Formula, Symmetry, System, Functional, Remark, Result, expt.
Sr6Pt2Pd, No. 162, "(10-11) surface, t_film = 14.1 Å", r2SCAN meta-GGA, -, avg. NN distance rNN 2.981 Å; slab thickness between the outermost nuclei 13.17 Å; minimum interatomic distance 2.907 Å, -
YMn2B2, No. 139, "(100) surface, t_film = 6.9 Å", mBEEF, -, calculated bandgap energy 0.0 eV, -
TaVO5, P4/n, -, DFT (PBEsol), -, V/N 13 A^3/atom, TaVO5 (Pnma): volume 16.19 Å³/atom (diffraction)
MnFe2PtNi2, P4mm, "(110) surface, 7.4 Å film", HSE06 hybrid DFT, not the ground state, calculated bandgap energy 0.0 eV, -
LaMn4Al8, No. 12, "Al-site Ge (10-fold site), 1/16 substitution", BEEF-vdW, not the ground state, average DOS within approximately ±0.4 eV of the Fermi level 0.641 states/eV per atom; spin polarization near the Fermi level -30.83 %; net μ_spin per cell 18.58 μ_B; maximum spin magnetic moment on a single atom 2.460 μ_B, -
W2MoS4Te2, -, "neutral Mo-on-Te antisite defect (next to 1 Mo and 2 W) in a sheet, supercell size: 27 atoms", DFT-LDA, -, net μ_spin per cell 2 μ_B; maximum spin magnetic moment on a single atom 1.450 μ_B, -
Ca4RhPd3, No. 123, -, vdW-DF-cx, -, average DOS within approximately ±0.4 eV of the Fermi level 0.406 states/eV per atom, -
Pb4Sn4S2TeSe5, No. 6, -, r2SCAN meta-GGA, -, ρ 6.842 g/cm3; avg. NN distance rNN 2.886 Å; a 7.582 Å; unit-cell edge length b 4.306 Å; cell parameter along the c axis 14.29 Å; angle β between the conventional lattice vectors a and c 100.5 °, -
Ga4N2PAs, No. 8, "neutral As interstitial, pure-element reservoirs, 32-atom supercell", PET-MAD-S 1.6 (machine-learned potential), -, E_f 2.7 eV, -
Mg2Sc3GaO8, No. 8, "O-site N (site 5 of 8), 1/16 substitution", r2SCAN meta-GGA, -, net μ_spin per cell 1 μ_B; maximum spin magnetic moment on a single atom 0.692 μ_B, -
MgHgPb2S2Se2, No. 10, -, DFT (PBEsol), -, average bond length from Hg to its 6 closest atoms 2.821 Å, -
Ge2Sb3O10, C2/m, -, r2SCAN meta-GGA, -, ρ 6.207 g/cm3; avg. NN distance rNN 1.943 Å; a 5.313 Å; unit-cell edge length b 13.97 Å; cell parameter along the c axis 4.871 Å; angle β between the conventional lattice vectors a and c 97.25 °, -
Mn3Ge, No. 166, -, HSE06 hybrid DFT, -, net spin moment 3.3 μB/atom, "Mn3Ge (D0_22, I4/mmm): saturation moment per atom 0.23 μB (298 K, composition Mn3.4Ge)"
Cu2NiIn, No. 63, -, DFT (PBEsol), -, refractive index at 589 nm 2.415; refractive index at 193 nm 1.202; extinction coefficient at 193 nm 1.927, -
wurtzite CdSe, No. 186, "Cd-site Zn, 6.25% Zn-doped", HSE06 hybrid DFT, -, calculated maximum gap around the Fermi energy 1.562 eV; calculated ε(lowest unoccupied) − ε(highest occupied) 1.562 eV, "undoped CdSe (hexagonal, P63mc): band gap 1.8 eV"
MgH2OCl2, No. 62, "Cl-site Se (4-fold site), 6.25% Se-doped", r2SCAN meta-GGA, -, a 8.864 Å; unit-cell edge length b 3.653 Å; cell parameter along the c axis 11.38 Å; average distance from the dopant site to its 2 nearest neighbors 2.409 Å; relative change in volume per atom 1.412 %, -
Ni4ZnO5, No. 12, "neutral Zn-on-Ni antisite defect (site 1 of 2), pure-element reservoirs, 30-atom supercell", r²SCAN+rVV10, not the ground state; doubtful: it includes the strain energy of another functional's geometry, E_f -1.0 eV, -
Hf2Pt2S3Se5, -, "S-site Te (site 1 of 3) in a sheet, 1/9 substitution", r2SCAN meta-GGA, -, electron affinity χ 5.0 eV, -
LaYSc2Zn2In2, P-4m2, -, r2SCAN meta-GGA, doubtful: the cell and its end members may not have kept one structure, "energy of mixing ΔE_mix (reference states: YScZnIn and LaScZnIn, both in space group P42/mmc) -4.410 meV/atom", -
UAsTe, No. 129, "Te-site Se, 1/8 substitution", DFT (PBEsol), -, a 4.048 Å; cell parameter along the c axis 8.647 Å; average distance from the dopant site to its 5 nearest neighbors 3.022 Å; relative change in volume per atom -1.248 %, -
Ta5Si3, No. 69, "Ta-site Sb (4-fold site), 1/20 substitution", r2SCAN meta-GGA, -, average DOS within approximately ±0.4 eV of the Fermi level 0.375 states/eV per atom, -
MgSc2HfO6, No. 146, -, HSE06 hybrid DFT, -, calculated maximum gap around the Fermi energy 6.372 eV; calculated ε(lowest unoccupied) − ε(highest occupied) 6.372 eV, -
Mg8LaSb6, No. 148, "(11-20) surface, t_film = 8.1 Å", r2SCAN meta-GGA, -, E_surf 0.7 J/m2, -
Ti4CN3, P2/c, "(110) surface, 7.6 Å film", DFT (PBEsol), -, E_surf 2.4 J/m2, -